DFT results

We ran DFT (r2SCAN) on Cr2TiSe4 (No. 12) and found that its volume is 20.3 Å³/atom. We ran r2SCAN+rVV10 on Y2PdSn (Fm-3m) and found that its density is 7.01 g/cm³, its energy above competing phases is 118 meV/atom, its cohesive energy is 4.97 eV/atom and its states at Fermi level is 0.54 per eV per atom. When Ba2P7Cl (No. 11) is calculated with diffusion Monte Carlo on cohesion (with LDA's fixed nodes, against r2SCAN), the correction by diffusion Monte Carlo to the cohesive energy is -0.04 eV per atom. When 4H-SrMnO3 (No. 194) is calculated with r2SCAN+U, the volume is 11.7 Å³/atom. In experiments on SrMnO3 (P63/mmc), the volume is 11.64 Å³/atom (diffraction). When Li4Ni3Mn3O12 (No. 2) is calculated with r2SCAN+U (remark: the magnetic order is undecided), the largest atomic moment is 2.65 μB, the magnetisation is 0.51 T and the lead of parallel spins over the best other order is -4.8 meV per magnetic atom. When ZnGa2SiP4 (No. 121) is calculated with AFQMC on cohesion (against r2SCAN), the correction by AFQMC to the cohesive energy is 0.09 eV per atom. We ran r2SCAN+DMFT at 600 K with a fixed double counting, paramagnetic on Cr3P (No. 82) and found that its paramagnet's gap by DMFT is 0.0 eV, its largest instantaneous local moment along one axis by DMFT is 2.18 μB and its paramagnet's largest lasting local moment along one axis by DMFT is 0.56 μB. When Mg3Ga2Se6 (No. 146) is calculated with r2SCAN+rVV10, the volume is 26.1 Å³/atom.